Simulation summary

compound & space group & case & method & remark & theoretical band gap [eV] & experiment \\
\hline
rutile GeO2 & - & - & DFT (r2SCAN) & - & 1.77 & band gap 4.68 eV (rutile, 10 K, optical absorption) \\
Ga2AlAs3 & Imm2 & - & GW (G0W0 from PBEsol) & - & 1.41 & - \\
Pd2TeSe3 & P21 & +1% uniaxial strain along [001], other dimensions held & DFT (PBEsol) & - & 0.00 & - \\
Zn2SSe & P3m1 & +2% biaxial strain in the (0001) plane & HSE06@PBE & - & 2.52 & - \\
In3AlGa2As6 & P31m & - & PBE+D4 & - & 0.00 & - \\
defect chalcopyrite CdGa2Se4 & - & -1% biaxial strain in the (001) plane & HSE06@PBE & - & 2.10 & unstrained CdGa2Se4 (I-4): band gap 2.43 eV (single crystal, photoelectric measurements) \\
Y4HfZrSi2O14 & Cm & - & DFT (PBEsol) & - & 4.72 & - \\
alpha-GeTe & R3m & -1.6% biaxial strain in the (11-20) plane & DFT (PBEsol) & - & 0.15 & unstrained GeTe (distorted rock salt, R3m): band gap 0.6 eV \\
AlBN2 & R3m & +1% biaxial strain in the (0001) plane & GW (G0W0 from PBE) & - & 4.65 & - \\
BaSrTi2O6 & Imm2 & +1.5% biaxial strain in the (001) plane & PBE0 & - & 4.19 & Ba0.5Sr0.5TiO3 (alloy, Pm-3m): optical gap 3.96 eV (film) \\
AlCu & P-1 & -2% uniaxial strain along [001] & DFT (PBE) & - & 0.00 & unstrained AlCu (C2/m): band gap 0 eV (metallic, no gap) \\
SiS2-type BeBr2 & - & -3% uniaxial strain along [001] & revPBE+D3(BJ) & - & 5.67 & - \\
InBP2 & P3m1 & - & r2SCAN+D4 & - & 0.00 & - \\
MoO3 & Pna21 & +0.75% shear strain between [001] and [010] & HSE06@PBE & - & 3.18 & unstrained MoO3 (orthorhombic, Pnma): band gap 3.03 eV (powder, UV-vis diffuse reflectance) \\
WMoP2As2 & Cm & +2% uniaxial strain along [001] & DFT (PBE) & - & 0.00 & - \\
trigonal Mg3Sb2 & - & - & PBEsol0 & doubtful: the k-points may have missed a band edge, or a crossing of bands & 1.26 & band gap 0.82 eV (hexagonal) \\
phosgenite-type Pb2CO3Br2 & - & at 2.5 GPa & HSE06@PBE & - & 3.71 & - \\
Sb2S3 & R-3m & +2.4% biaxial strain in the (0001) plane, other dimensions held & DFT-LDA & doubtful: the gap is so narrow that the bands may be crossed or inverted & 0.12 & unstrained Sb2S3 (orthorhombic, Pnma): band gap 1.7 eV (300 K) \\
RhCu2Al3 & Fmm2 & - & RPBE & - & 0.00 & - \\
TaNbC2 & P3m1 & on the lattice of TaNbN2 & WC & - & 0.00 & - \\
MnRhNiSi & F-43m & - & DFT (PBE) & - & 0.00 & - \\
cubic RuSe2 & - & - & GW (G0W0 from PBE) & doubtful: the gap is so narrow that the bands may be crossed or inverted & 0.08 & optical gap 1.0 eV (298 K) \\
t-Se & - & +1% uniaxial strain along [0001] & HSE06@PBE & - & 0.88 & unstrained Se (P3121): band gap 1.8 eV (0 K) \\
Sn2S3Se & - & free-standing 2D crystal & PBE0@PBE & - & 2.52 & - \\